crystal	symmetry	case	measured	functional	remark	result
VMo3N4	P-3m1	F substituting for N (next to 6 Mo), under -1% of biaxial strain in the (0001) plane, 25% F	-	SCAN	-	density of states within about 0.4 eV of the Fermi level 0.450 states/eV per atom
In<sub>2</sub>PAs	R-3m, #166	Si replacing As, doped with 25% silicon	-	PBEsol	-	density of states within about 0.4 eV of the Fermi level 0.441 states/eV per atom
NbTaAl6	Cmmm	Cd substituting for Al (site 2 of 3), 1 in 24	-	PBEsol	-	density of states within about 0.4 eV of the Fermi level 0.214 states/eV per atom
Ba3N	P63/mcm	Ca substituting for Ba, 5.56% Ca	-	PBE	-	density of states within about 0.4 eV of the Fermi level 0.878 states/eV per atom
Li<sub>2</sub>AuCd	Fm-3m, #225	neutral Cd on the Au site, calculated in a cell of 32 atoms	-	PBE	-	density of states within about 0.4 eV of the Fermi level 0.291 states/eV per atom
HfRh3	Pm-3m	Ti substituting for Hf, 1 in 8	-	PBEsol	-	density of states within about 0.4 eV of the Fermi level 0.911 states/eV per atom
GaAlNAs	R3m, #160	neutral As on the N site, calculated in a cell of 28 atoms	-	PBEsol	-	density of states within about 0.4 eV of the Fermi level 0.140 states/eV per atom
SnGe3	P3m1	-	-	vdW-DF-cx	doubtful	density of states within about 0.4 eV of the Fermi level 0.129 states/eV per atom
Zr4C3N	Pm-3m	-	-	PBEsol	doubtful	density of states within about 0.4 eV of the Fermi level 0.205 states/eV per atom
1T-TiS2	P-3m1	neutral S vacancy, 27-atom cell	-	PBE+D3(BJ)	doubtful	density of states within about 0.4 eV of the Fermi level 0.346 states/eV per atom
CoCu	P4/mmm	-	-	LDA	-	density of states within about 0.4 eV of the Fermi level 1.081 states/eV per atom; spin polarisation near the Fermi level -64.22 %; shear modulus (Hill average) 72.18 GPa; Young's modulus (Hill average) 195.2 GPa; largest spin moment on one atom 1.513 μB; Poisson's ratio (Hill average) 0.352
Sr<sub>2</sub>GaAl<sub>2</sub>Ge	Pmm2, #25	neutral Al vacancy (next to 2 Ga and 1 Ge), calculated in a cell of 24 atoms	-	PBEsol	-	density of states within about 0.4 eV of the Fermi level 0.491 states/eV per atom
TaMoCo6	P4/mmm	neutral Mo vacancy, 32-atom cell	-	PBE	-	density of states within about 0.4 eV of the Fermi level 1.037 states/eV per atom; spin polarisation near the Fermi level -46.29 %; largest spin moment on one atom 0.993 μB
Sc<sub>3</sub>PbC	P4/mmm, #123	N replacing C, -1.5% biaxial strain in the (001) plane (indexed on the ordered cell), 12.5% N doping	-	PBEsol	-	density of states within about 0.4 eV of the Fermi level 0.489 states/eV per atom
B2 MgAu	Pm-3m	-	-	MS2	-	density of states within about 0.4 eV of the Fermi level 0.278 states/eV per atom
AgMn3N	#21	-	AgMn3N (Pm-3m): ordered moment = 3.1 μB (powder, for Mn, 4.2 K, neutron diffraction)	LDA	-	density of states within about 0.4 eV of the Fermi level 0.768 states/eV per atom; largest spin moment on one atom 3.174 μB